First-principles data

corundum-type dititanium trioxide (#167)
functional: PBE
ΔE_f: -2.9 eV per atom
measured: formation enthalpy = -3.1435 eV/atom

ZrAl2Ru3 (#164)
functional: PBEsol
ΔE_f: -0.7 eV per atom

FeTeSe (#31)
functional: PBEsol
ΔE_f: -0.3 eV per atom

Cs4Pb4Br11Cl (Pm)
functional: MS2
remark: doubtful: it includes the strain energy of another functional's geometry
ΔE_f: -1.4 eV per atom

Ti2IrNiGe2 (#31)
functional: PBE
ΔE_f: -0.7 eV per atom

Ga3AlSb4 (#8)
functional: SevenNet-l3i5+D3(BJ) (machine-learned potential)
ΔE_f: -0.1 eV per atom

ZnAg (C2/m)
functional: PET-MAD-S 1.6 (machine-learned potential)
ΔE_f: -0.1 eV per atom
measured: ZnAg (β-brass (B2), Pm-3m): formation enthalpy = -6.27 kJ/mol (298 K)

Si2CGe (R3m)
functional: MACE-MPA-0 (machine-learned potential)
ΔE_f: 0.3 eV per atom

Na2O6IBr (#4)
functional: MACE-MPA-0 (machine-learned potential)
ΔE_f: -0.9 eV per atom

Cs2PbCdBr2Cl4 (P4/mmm)
functional: PET-OMat-S (machine-learned potential)
ΔE_f: -1.6 eV per atom

Sc2ZnGeO6 (#146)
functional: PW91
remark: doubtful: it includes the strain energy of another functional's geometry
ΔE_f: -2.6 eV per atom

Ba2CdAs2 (#36)
functional: r2SCAN
ΔE_f: -1.2 eV per atom

alpha-copper indium selenide
functional: LDA
ΔE_f: -0.4 eV per atom
measured: formation enthalpy = -200 kJ/mol

ZrSeTe (#156), 2D sheet, 1 ML
functional: r2SCAN
remark: doubtful: it includes the strain energy of another functional's geometry
ΔE_f: -1.3 eV per atom

InGa4Al3Sb8 (#6)
functional: PET-OMat-S (machine-learned potential)
ΔE_f: -0.1 eV per atom

Sc3AlIn2N6 (#8)
functional: vdW-DF-cx
remark: doubtful: it includes the strain energy of another functional's geometry
ΔE_f: -1.4 eV per atom

CoNiPd2Si8 (#47)
functional: LAK
remark: doubtful: it includes the strain energy of another functional's geometry
ΔE_f: -0.1 eV per atom

HfTi3Si8 (#38)
functional: PET-MAD-S 1.6 (machine-learned potential)
ΔE_f: -0.5 eV per atom

LaZn5 (P6/mmm)
functional: SevenNet-l3i5 (machine-learned potential)
ΔE_f: -0.3 eV per atom
measured: formation enthalpy = -188.4 kJ/mol (powder, 298 K, solution calorimetry in liquid tin)

CoRu3 (#221)
functional: PET-OMat-S (machine-learned potential)
ΔE_f: 0.2 eV per atom

Ta2Nb4AsP5 (#44)
functional: PET-OMat-S (machine-learned potential)
ΔE_f: -0.9 eV per atom

sodium yttrium tetrafluoride (#166)
functional: rev-vdW-DF2
remark: doubtful: it includes the strain energy of another functional's geometry
ΔE_f: -3.8 eV per atom
measured: NaYF4 (alloy, P-6): formation enthalpy = -2311 kJ/mol (298 K, oxide melt solution calorimetry)

MoReS4 (Pm)
functional: optB86b-vdW
remark: doubtful: it includes the strain energy of another functional's geometry
ΔE_f: -0.7 eV per atom

CrFeN2 (#156)
functional: SevenNet-0 (machine-learned potential)
remark: doubtful: it relaxed to a cell whose proportions differ from the given one's by over 8%
ΔE_f: -0.3 eV per atom

TaNb4VN6 (#174)
functional: PBEsol
ΔE_f: -1.3 eV per atom

Ti2CN (Pmmn)
functional: PBEsol
ΔE_f: -1.5 eV per atom

GeBiSbTe4 (#160), 2D sheet, 1 ML
functional: r²SCAN+rVV10
remark: doubtful: it includes the strain energy of another functional's geometry
ΔE_f: -0.1 eV per atom

marcasite FeS2 (Pnnm)
functional: r2SCAN
remark: doubtful: it includes the strain energy of another functional's geometry
ΔE_f: -0.5 eV per atom
measured: formation enthalpy = -169.45 kJ/mol, or -0.58541 eV/atom (marcasite, 298.15 K)

In2Ga2As3Sb (#38)
functional: PBEsol
ΔE_f: -0.2 eV per atom

SnGe3O8 (#10)
functional: PW91
remark: doubtful: it includes the strain energy of another functional's geometry
ΔE_f: -1.6 eV per atom

hexagonal GaTe (P63/mmc), sheet, 1 layer
functional: PBE+D3(BJ)
ΔE_f: -0.2 eV per atom

Sc2Au2SnGe (#115)
functional: r2SCAN
ΔE_f: -0.8 eV per atom